Simulation summary

According to r²SCAN, cubic Ca<sub>3</sub>AsN has an incompressibility of 66 GPa. At the r²SCAN level, ZrTa<sub>3</sub> (Cmmm) shows an incompressibility of 161 GPa. At the r²SCAN level, HgBeS2 (I-42d) shows an incompressibility of 76 GPa. According to r²SCAN, SrAg<sub>2</sub>AlS<sub>4</sub> (I222) has an incompressibility of 58 GPa. At the r²SCAN level, Y<sub>5</sub>Zn (C2/m) shows an incompressibility of 43 GPa. According to r²SCAN, La<sub>2</sub>NiPdP<sub>2</sub> (P-6m2) has an incompressibility of 111 GPa. At the r2SCAN+rVV10 level, NH4F (P-43m) shows an incompressibility of 57 GPa. According to r²SCAN, Sc<sub>2</sub>(SO<sub>3</sub>)<sub>3</sub> (P6<sub>3</sub>/m) has an incompressibility of 18 GPa. At the r²SCAN level, La2ScGa2 (C2/m) shows an incompressibility of 50 GPa. At the r²SCAN level, Au4Ga3Sn3 (P3m1) shows an incompressibility of 82 GPa. According to r2SCAN+rVV10, Ba<sub>2</sub>GeTe<sub>5</sub> (Cm) has an incompressibility of 25 GPa. At the r²SCAN level, PbTi<sub>4</sub>(PO<sub>4</sub>)<sub>6</sub> (R-3) shows an incompressibility of 69 GPa. At the r²SCAN level, Ta<sub>5</sub>Sn<sub>2</sub>Si (I4/mcm) shows an incompressibility of 192 GPa. At the r²SCAN level, YScCu<sub>3</sub> (Cmcm) shows an incompressibility of 88 GPa. At the r2SCAN+rVV10 level, Y3PTe2 (P-3m1) shows an incompressibility of 73 GPa. According to r2SCAN+rVV10, C5H6O4S3 (C2/c) has an incompressibility of 18 GPa. At the r²SCAN level, Sr<sub>2</sub>CoB<sub>10</sub> (Pbam) shows an incompressibility of 160 GPa. According to r²SCAN, FeCo<sub>3</sub> (Fm-3m) has an incompressibility of 204 GPa. At the r²SCAN level, BaSiF6 (Fm-3m) shows an incompressibility of 48 GPa. According to r²SCAN, Fe<sub>2</sub>Pd<sub>6</sub>Au (C2/m) has an incompressibility of 179 GPa. At the r²SCAN level, Pt<sub>2</sub>InBi<sub>2</sub> (P2<sub>1</sub>/m) shows an incompressibility of 69 GPa. According to r2SCAN+rVV10, ZrInSb (P4/nmm) has an incompressibility of 60 GPa. At the r²SCAN level, strontium aluminosilicate (P-3c1) shows an incompressibility of 96 GPa. In experiments on SrAl2Si2O8 (monoclinic feldspar, C2/c), the bulk modulus is 84 GPa (single crystal, single-crystal XRD in diamond-anvil cell). According to r²SCAN, Sc<sub>2</sub>MgIr<sub>4</sub>Ga (P4/mmm) has an incompressibility of 189 GPa.